First-principles data

* fluorite-type lanthanum dihydride: DFT (PBEsol) intrinsic resistivity at 300 K 16.3 uOhm cm; vs measured: resistivity = 30 μΩ cm (295 K)
* LuPd3 [Pm-3m]: DFT (PBEsol) intrinsic resistivity at 300 K 10.6 uOhm cm
* AlB2-type niobium diboride [P6/mmm]: r2SCAN meta-GGA intrinsic resistivity at 300 K 9.8 uOhm cm; vs measured: resistivity = 12 μΩ cm (295 K, handbook value)
* yttrium hypocarbide (Y2C) [R-3m], (0001) biaxial strain, ε = +3%: DFT (PBEsol) intrinsic resistivity at 300 K 70.2 uOhm cm; vs measured: unstrained Y2C (R-3m): resistivity = 446 μΩ cm (293 K)
* C4Si3Ta [P3m1]: DFT (PBEsol) (remark: doubtful) intrinsic resistivity at 300 K 226.8 uOhm cm
* Li [Fm-3m]: r2SCAN meta-GGA intrinsic resistivity at 300 K 8.9 uOhm cm; vs measured: Li (Im-3m): resistivity = 9.47 μΩ cm (298 K)
* rock-salt hafnium(III) nitride, under 4.5 GPa pressure: r2SCAN meta-GGA intrinsic resistivity at 300 K 14.6 uOhm cm; vs measured: HfN (Fm-3m) at ambient pressure: resistivity = 32 μΩ cm (300 K)
* fcc gold, under biaxial strain of +3% in the (110) plane, other dimensions fixed: DFT (PBEsol) intrinsic resistivity at 300 K 3.6 uOhm cm; vs measured: unstrained Au (fcc, Fm-3m): resistivity = 2.4 μΩ cm (293 K)
* MgPd3 [Pm-3m], on the lattice of LaPd3: DFT (PBEsol) intrinsic resistivity at 300 K 16.2 uOhm cm
* MoN3TaW [P3m1]: DFT (PBEsol) intrinsic resistivity at 300 K 52.6 uOhm cm
* B2 RuZr: r2SCAN meta-GGA intrinsic resistivity at 300 K 6.2 uOhm cm
* B11 ZrAg [P4/nmm]: DFT (PBEsol) intrinsic resistivity at 300 K 14.6 uOhm cm
* fluorite-type AuIn2, under biaxial strain of +3% in the (111) plane, other dimensions fixed: r2SCAN meta-GGA intrinsic resistivity at 300 K 10.2 uOhm cm; vs measured: unstrained AuIn2 (Fm-3m): resistivity = 6.3 μΩ cm (273 K)
* nickel monoaluminide (NiAl) [R-3m]: DFT (PBEsol) intrinsic resistivity at 300 K 5.3 uOhm cm; vs measured: NiAl (β, Pm-3m): resistivity = 8.4 μΩ cm (298 K)
* CrB-type niobium monoboride, shear strain of +3.38% between the [010] and [001] directions: DFT (PBEsol) intrinsic resistivity at 300 K 9.1 uOhm cm; vs measured: unstrained NbB (CrB type, Cmcm): resistivity = 64.5 μΩ cm (298 K)
* CHf2N [P-3m1]: DFT (PBEsol) intrinsic resistivity at 300 K 24.5 uOhm cm
* AlB2-type HfB2 [P6/mmm], -1.6% uniaxial strain along [0001]: DFT (PBEsol) intrinsic resistivity at 300 K 4.6 uOhm cm; vs measured: unstrained HfB2 (P6/mmm): resistivity = 10 μΩ cm
* NiZn3 [P4/mmm], at the lattice parameters of NiCu3: DFT (PBEsol) intrinsic resistivity at 300 K 4.0 uOhm cm
* Cu2La [P6/mmm], uniaxial [0001] strain of +2.4%: DFT (PBEsol) intrinsic resistivity at 300 K 17.3 uOhm cm
* AgAl [P3m1]: DFT (PBEsol) intrinsic resistivity at 300 K 9.0 uOhm cm
* CsCl-type CuPd: r2SCAN meta-GGA intrinsic resistivity at 300 K 3.7 uOhm cm; vs measured: resistivity = 5.48 μΩ cm (polycrystal, 295 K, resistometry)
* body-centered tetragonal indium metal, uniaxial [100] strain of +1%: DFT (PBEsol) intrinsic resistivity at 300 K 7.7 uOhm cm; vs measured: unstrained In (I4/mmm): resistivity = 8.2 μΩ cm (273 K, ideal part, residual resistivity excluded; mean over directions)
* 4H-metallic silver [P63/mmc]: r2SCAN meta-GGA intrinsic resistivity at 300 K 1.9 uOhm cm; vs measured: Ag (Fm-3m): resistivity = 1.587 μΩ cm (polycrystal, 293 K, handbook value)
* AsMo2N [P-6m2]: r2SCAN meta-GGA intrinsic resistivity at 300 K 30.6 uOhm cm